Calculated properties

| Crystal | Space group | Case | Method | Remark | Result | observed |
|---|---|---|---|---|---|---|
| TlNb2 | No. 139 | - | GGA-PBEsol | - | volume 19.2 Å³/atom | - |
| graphite (C) | No. 194 | - | BEEF-vdW | doubtful: it relaxed to a cell whose proportions differ from the given one's by over 8% | lowest optical phonon at the zone centre (negative if imaginary) 26.82 cm⁻¹ | - |
| AlCoIrZr | No. 216 | - | r2SCAN meta-GGA | - | lowest optical phonon at the zone centre (negative if imaginary) 167.5 cm⁻¹ | - |
| TiSnS4 | I-4 | - | r2SCAN meta-GGA | - | formation energy -0.83 eV/atom | - |
| Al2LaPtGa | I4mm | - | GGA-PBEsol | without LO-TO splitting | highest zone-center phonon frequency 330 cm-1 | - |
| HfCu2As2 | No. 164 | - | r2SCAN+D3(BJ)+SOC | - | volume 16.6 Å³/atom | - |
| θ-Ni2Si | P63/mmc | - | HSE06 hybrid DFT | - | formation energy -0.52 eV/atom | Ni2Si (anti-PbCl2 type, low-temperature form, Pnma): formation enthalpy -132 kJ/mol (298 K) |
| Al2GaN3 | No. 129 | (110) biaxial strain, ε = -2.4% | HSE06 hybrid DFT | - | calculated smallest direct gap 3.792 eV | Al2GaN3 (alloy, P63mc): band gap 4.87 eV (film, optical transmittance and reflectance) |
| CoRuSrAs2 | No. 119 | - | HSE12+SOC | - | volume 18.7 Å³/atom | - |
| PdHf2 | No. 139 | - | GGA-PBEsol | - | lowest optical phonon at the zone centre (negative if imaginary) 116.0 cm⁻¹ | - |
| AlBN2 | No. 6 | [100] axis strained uniaxially by -1% | r2SCAN+rVV10 | - | longest distance from N to its first shell of neighbours 1.606 Å; mean transverse strain 0.051 % | - |
| InAg2Ba2 | No. 71 | - | r2SCAN meta-GGA | - | lattice constant a 4.952 Å; lattice constant b 6.324 Å; density 6.363 g/cm³; mean distance to the nearest neighbour 3.162 Å | - |
| Mn4CaSrGe4 | No. 65 | - | HSE06 hybrid DFT | - | volume 21.0 Å³/atom | - |
| L12 PbPt3 | - | - | HSE06 hybrid DFT | - | density of states within about 0.2 eV of the Fermi level 0.217 states/eV per atom; mean Fermi velocity 3.380 10⁵ m/s | - |
| Sn2ZrTiP2 | No. 99 | - | r2SCAN meta-GGA | - | lowest optical phonon at the zone centre (negative if imaginary) -57.26 cm⁻¹ | - |
| ZrSi | No. 225 | - | DFT-LDA | - | volume 18.6 Å³/atom | ZrSi (Cmcm): volume 17.49 Å³/atom (diffraction) |
| GaSb3As4 | P-3m1 | - | HSE06 hybrid DFT | - | density of states within about 0.2 eV of the Fermi level 0.322 states/eV per atom | - |
| Hg2CdMg2Te5 | No. 160 | - | DFT-LDA | - | calculated smallest direct gap 0.171 eV | - |
| NiPt5Fe2 | I4/mmm | - | PET-OMat-S (machine-learned potential) | - | transverse speed of sound in a polycrystal 2.366 km/s; elastic Debye temperature 322.1 K | - |
| alpha-cristobalite GeO2 | - | (110) biaxial strain, ε = +1% | DFT-LDA | - | volume 13.9 Å³/atom | unstrained GeO2 (P42/mnm): volume 9.26 Å³/atom (diffraction) |
| hexagonal LiO | No. 194 | [11-20] axis strained uniaxially by -0.5% | r2SCAN meta-GGA | - | energy relative to the unstrained cell 0.124 meV/atom; uniaxial stress, positive in tension -0.703 GPa | - |
| HgLiRbTe | No. 216 | - | AM05 | - | volume 30.6 Å³/atom | - |
| SnInAg | No. 26 | - | PET-OMat-S (machine-learned potential) | - | volume 24.2 Å³/atom | - |
| Ag2CdZr | No. 119 | - | r2SCAN+SOC | - | volume 18.9 Å³/atom | - |